DFT results

formula & symmetry & system & theory & remark & result & experiment \\
\hline
ordered Zr0.8Ti0.2N & R-3m, no. 166 & +0.5% biaxial strain in the (0001) plane & GGA-PBEsol & - & (0001) out-of-plane strain -0.395 % & - \\
SnGe3Te4 & Cm & -1.5% biaxial strain in the (001) plane, other dimensions held & r²SCAN & - & m_h* (harmonic average over directions) 0.145 mₑ & - \\
Ta2Nb2WC5 & Imm2 & - & PET-OMat-S (machine-learned potential) & - & formation enthalpy -0.41 eV per atom & - \\
Al2BN3 & - & sheet, -2% biaxial strain in its plane & PBE+D3 & - & strain energy E_s 23.45 meV/atom; average in-plane stress (tensile positive) -5.360 N/m & - \\
Au4InBi & R3, no. 146 & - & GGA-PBEsol & - & formation enthalpy -0.07 eV per atom & - \\
SiO2 & I4/mmm, no. 139 & -2% uniaxial strain along [100] & r²SCAN & - & V/N 17.3 Å³/atom & unstrained SiO2 (P3121): volume = 12.62 Å³/atom (diffraction) \\
KLiTaNbO6 & R3, no. 146 & - & revPBE & doubtful & theoretical band gap E_g 2.71 eV & - \\
Y3Sc2InN6 & P2/m, no. 10 & -0.75% uniaxial strain along [100] & GGA-PBEsol & - & CBM effective mass 0.24 mₑ & - \\
PdNi7Si8 & Pm, no. 6 & -0.5% biaxial strain in the (010) plane & GGA-PBE & - & a 5.669 Å; lattice parameter b 3.380 Å; lattice parameter c 10.48 Å; ρ 6.132 g cm⁻³; ⟨d_NN⟩ 2.303 Å; smallest first-neighbour distance of silicon 2.251 Å & - \\
Si3CGe2 & P3m1, no. 156 & -1.5% biaxial strain in the (10-10) plane & GFN1-xTB (tight binding) & - & V/N 19.8 Å³/atom & - \\
Ti2MoMn & P2/m, no. 10 & - & GGA-PBE & - & ρ 7.002 g cm⁻³; ⟨d_NN⟩ 2.568 Å; a 2.776 Å; lattice parameter b 4.148 Å; lattice parameter c 5.134 Å; conventional unit cell angle β 98.34 ° & - \\
Na2CaSnO4 & C2/m, no. 12 & +1.6% biaxial strain in the (010) plane & GGA-PBEsol & - & strain energy E_s 3.048 meV/atom; direction-averaged in-plane stress σ_ip (positive for tension) 2.498 GPa & - \\
Al3GaH12 & R-3m & - & PBEsol+D3 & - & V/N 11.5 Å³/atom & - \\
HfZr2TiO8 & Cmmm, no. 65 & - & GGA-PBE & - & V/N 12.4 Å³/atom & - \\
Al3Se2S & Cm & - & r2SCAN+rVV10 & - & theoretical band gap E_g 1.49 eV & - \\
SnO2 & P3121, no. 152 & - & GGA-PBE & - & a 5.480 Å; lattice parameter c 6.383 Å; ρ 4.523 g cm⁻³; ⟨d_NN⟩ 1.968 Å; smallest first-neighbour distance of oxygen 1.968 Å; longest O–neighbour distance in the first coordination sphere 1.976 Å & SnO2 (tetragonal, hexagonal or orthorhombic): density = 6.95 g/cm³ \\
InGa4AlP6 & R3, no. 146 & +2% biaxial strain in the (0001) plane, other dimensions held & r2SCAN+D3(BJ) & - & lowest optical-branch frequency at the BZ center (negative for an imaginary mode) 75.96 1/cm; average high-frequency dielectric constant 9.095; static refractive index n(0) averaged over directions 3.016 & - \\
rutile GeO2 & P42/mnm, no. 136 & started as Pnnm & SCAN & - & energy difference ΔE vs. the rutile-type polymorph -0.01 meV/atom & - \\
NaGe & Fd-3m, no. 227 & - & GGA-PBE & - & formation enthalpy 0.04 eV per atom & - \\
Zn4CrGaO7 & P63/mmc, no. 194 & - & r²SCAN & - & net magnetic moment μ 0.23 μ_B/atom & - \\
CaZn3O4 & Amm2, no. 38 & +1% biaxial strain in the (010) plane & GGA-PBEsol & - & CBM effective mass 0.22 mₑ & - \\
InI & - & 2D sheet & r²SCAN & - & VBM depth below vacuum 4.84 eV & - \\
KZnP & P63/mmc, no. 194 & +2% biaxial strain in the (0001) plane & revPBE & - & lowest optical-branch frequency at the BZ center (negative for an imaginary mode) 51.88 1/cm & - \\
BiTeCl & - & sheet, +0.8% uniaxial strain along a shortest lattice vector & GGA-PBEsol & - & strain energy E_s 0.155 meV/atom; uniaxial stress as force per unit width (positive for tension) 0.226 N/m & - \\